trigonal SnMo2ReS8 in P3m1; PBE+D3(BJ); formation energy -0.60 eV/atom
tetragonal Ba2Hf2N3Cl3 in P-4m2; GGA-PBE; theoretical minimum direct band gap 0.289 eV
trigonal PbGaGeH in P3m1; GGA-PBE; atomic volume 19.6 Å³/atom
rhombohedral InAlO3 in R3c, lattice parameters set to InGaO3 values; GGA-PBE; average nearest-neighbor distance ⟨d_NN⟩ 1.988 angstrom; ⟨d_NN⟩ (Al site, 6-fold coordination) 2.029 angstrom
Sn2Pb3Si3 in Pm; r²SCAN (remark: doubtful: it relaxed to a cell whose proportions differ from the given one's by over 8%); near-Fermi-level density of states (DOS, window half-width ≈ 0.2 eV) 0.224 states/eV per atom
rock-salt SrTe in Fm-3m, +1.6% biaxial strain in the (001) plane, other dimensions held; GGA-PBEsol (remark: doubtful); conduction-band effective mass 0.35 m0
orthorhombic ZnSnO3 in Pnma; GGA-PBE; structural energy difference relative to the P2/c form -97.12 meV per atom
hcp Ru in P63/mmc, -1.5% (10-10) biaxial strain; PET-OMAD-S (machine-learned potential) (remark: without LO-TO splitting); highest phonon wavenumber at q = 0 (without LO–TO splitting) 280 1/cm
cubic ScGaN2 in Fd-3m; GGA-PBEsol; calculated density 5.744 g/cm3; average nearest-neighbor distance ⟨d_NN⟩ 2.163 angstrom; a 8.707 angstrom
Sc2Mo2MnGe3 in Ibam; GGA-PBE; a 10.01 angstrom; unit-cell edge length b 10.22 angstrom; c-axis lattice parameter 5.070 angstrom
Ti2CN in P4/mmm, -1.6% uniaxial strain along [100]; PET-MAD-S 1.6 (machine-learned potential); atomic volume 9.8 Å³/atom
tetragonal CdPbBi2 in P-4m2; PET-MAD-S 1.6 (machine-learned potential) (remark: doubtful: it relaxed to a cell whose proportions differ from the given one's by over 8%; without LO-TO splitting); highest phonon wavenumber at q = 0 (without LO–TO splitting) 113 1/cm
orthorhombic Na2FeO3 in Cmc21, +1% (001) biaxial strain, out-of-plane dimension fixed; PBE0 (remark: doubtful: the step to a band edge, which was taken from another method's bands, may not hold here); theoretical bandgap 2.87 eV
trigonal SnSi5 in P3m1; LDA; atomic volume 21.8 Å³/atom
2H-ZnS, -1% uniaxial strain parallel to [11-20]; LDA; atomic volume 19.0 Å³/atom [measured: unstrained ZnS (P63mc): volume 19.81 Å³/atom (diffraction)]
tetragonal Sr2MnS4 in I4/mmm, +3.6% (001) biaxial strain, out-of-plane dimension fixed; GGA-PBEsol; average nearest-neighbor distance ⟨d_NN⟩ 2.530 angstrom; minimum distance from Sr to its nearest neighbors 2.964 angstrom; largest Sr–ligand distance in the first coordination shell 3.339 angstrom
HfSnS4, atomically thin sheet; WC; theoretical bandgap 0.25 eV
SiGeAs2O in P21; GGA-PBEsol; reciprocal of the direction-averaged inverse hole effective mass 0.473 m0
InS, atomically thin sheet; PBEsol+D3(BJ); conduction-band effective mass 0.23 m0
orthorhombic BaCaCr4O8 in Cmc21; PBE+U; formation energy -2.45 eV/atom
monoclinic CaTiCd4Sb4 in P2/m; GGA-PBE; near-Fermi-level density of states (DOS, window half-width ≈ 0.2 eV) 0.379 states/eV per atom; spin polarization ratio near the Fermi energy 76.53 %; maximum local spin moment 1.833 μ_B
rhombohedral Cu2AsBr in R3m; PBE+D3; Θ_D (elastic) 154.8 K
monoclinic K2LaAlTe4 in C2/m; GGA-PBE; Θ_D (elastic) 185.1 K
anti-CdCl2-type Cs2O, -2.25% (0001) biaxial strain; revPBE+D3(BJ); reciprocal of the direction-averaged inverse hole effective mass 2.268 m0; E_strain 3.588 meV per atom; average of the two in-plane principal stresses (tension taken as positive) -0.797 GPa